AgW13Te4Se22 (space group R3) was studied in r2SCAN+rVV10, where its bulk modulus equals 36 GPa. Within r2SCAN+rVV10, BiZn2O3(OH)3 (space group P21/m) is found to have an energy of formation of -1.22 eV/atom. Within DFT-r2SCAN, NaTa12Nb4W5TeSe (space group Amm2) is found to have an energy of formation of -0.16 eV/atom. Y2Al25N27 (space group Imm2) was studied in DFT-HSE06, where its theoretical band gap equals 3.87 eV. LiAgZn14 (space group Amm2) was studied in DFT-r2SCAN, where its volume equals 14.2 Å³/atom. Within DFT-r2SCAN, Zr3Mn2Ge3 (space group Cmcm) is found to have a largest atomic moment of 3.33 μB, a magnetisation of 0.00 T, a size of the spin polarisation at Fermi level of 0.00 % and a lead of parallel spins over the best other order of -60 meV per magnetic atom. The (011) facet of beta-HfB2O5 was studied in DFT-r2SCAN, where its ionization energy equals 7.33 eV. Rb2PdSi5S12 (space group P4/n) was studied in DFT-r2SCAN, where its energy of formation equals -0.91 eV/atom. Within DFT-r2SCAN, Y2Sc3RuSn2 (space group P4/mmm) (remark: the magnetic order is undecided) is found to have a largest atomic moment of 0.40 μB, a magnetisation of 0.00 T, a size of the spin polarisation at Fermi level of 0.00 % and a lead of parallel spins over the best other order of -1 meV per magnetic atom. CdZnBeSe3 (space group C222_1) was studied in r2SCAN+rVV10, where its volume equals 22.1 Å³/atom. The (111) surface of Li3Ti3Ta5Ir8Si8 (space group Pmm2) was studied in DFT-r2SCAN (remark: may be polar), where its surface energy equals 2.34 J/m2. A neutral oxygen vacancy in NaBa2OsO6 (space group Fm-3m) (O-rich conditions) was studied in DFT-r2SCAN, where its defect formation energy equals 2.29 eV. 1T-platinum diselenide was studied in r2SCAN+rVV10, where its density equals 9.23 g/cm³, its energy above competing phases equals -106 meV/atom, its cohesive energy equals 4.28 eV/atom and its states at Fermi level equals 0.08 per eV per atom. In the lab, it shows a density of 9.53 g/cm³. Rb2GeBr4 (space group P42/m) was studied in DFT-r2SCAN, where its volume equals 41.5 Å³/atom. Within DFT-r2SCAN, the (103) facet of Ti4Os5Ge (space group P2_1/m) is found to have a work function of 4.75 eV. Within the Bethe-Salpeter equation (on r2SCAN's bands, from HSE06's gap), K3SbS3 (space group P213) (gap: HSE06) is found to have a photon energy of the first bright exciton (counted from HSE06's gap) of 2.56 eV. Na5Mg4Au5Sc2Sn4O20 (space group P-1) was studied in DFT-r2SCAN, where its theoretical band gap equals 1.29 eV. Within HSEsol, Cs4Li4Cu2Ga2Se5S3 (space group C2) is found to have a volume of 24.2 Å³/atom. The (11-20) facet of GeSi (space group P-3m1) was studied in DFT-r2SCAN, where its surface energy equals 1.22 J/m2. Within r2SCAN+rVV10, Be2SiC2 (space group P4_2/nmc) is found to have a density of 2.85 g/cm³, an energy above competing phases of 187 meV/atom and a cohesive energy of 5.72 eV/atom. Li8Cd4InSn2SbTe16 (space group Pm) was studied in r2SCAN+rVV10, where its energy of formation equals -0.59 eV/atom. W7Re2B4C7 (space group Pmm2) was studied in DFT-r2SCAN, where its volume equals 10.0 Å³/atom. HfOs (space group Cmcm) was studied in DFT-r2SCAN, where its density equals 17.26 g/cm³, its cohesive energy equals 7.53 eV/atom and its states at Fermi level equals 0.751 per eV per atom. scandium(III) telluride (space group C2/m) was studied in DFT-r2SCAN, where its volume equals 30.3 Å³/atom. As measured, Sc2Te3 (Fddd) has a volume of 29.41 Å³/atom (298 K, diffraction). Within DFT-r2SCAN, Cu2TiO3 (space group C2/m) is found to have a density of 5.38 g/cm³ and a cohesive energy of 5.34 eV/atom. B2 iron rhodium was studied in DFT-r2SCAN, where its largest atomic moment equals 3.43 μB, its magnetisation equals 1.92 T, its size of the spin polarisation at Fermi level equals 82 % and its lead of parallel spins over the best other order equals 56 meV per magnetic atom. When FeRh (Pm-3m) is measured, the ordered moment is 3.1 μB (ordered, for Fe, ferromagnetic phase, approximate) and the saturation moment per atom is 1.85 μB (CsCl-type, polycrystal, 52.0 at.% Rh; high-temperature ferromagnetic phase, extrapolated to 0 K, magnetization). phenakite-type Be2GeO4 was studied in DFT-HSE06, where its volume equals 9.4 Å³/atom. NiMn2TiO6 (space group R3) was studied in r2SCAN+U, where its volume equals 10.0 Å³/atom. Sc2In4O9 (space group P-3c1) was studied in DFT-r2SCAN, where its shear modulus equals 73 GPa and its Young's modulus equals 192 GPa. Within DFT-PBEsol, L21 Ni2ZnGe is found to have a volume of 11.7 Å³/atom. Within B3LYP, Pt7RhO15Cl (space group R3) is found to have a volume of 10.5 Å³/atom. Within r2SCAN+rVV10, against HSE06's band edges, lithium substituting for magnesium in MgPdO3 (space group R-3) is found to have a dopant acceptor level above the valence-band top of 0.54 eV and a defect's deepest level, from the nearer band edge of 0.54 eV.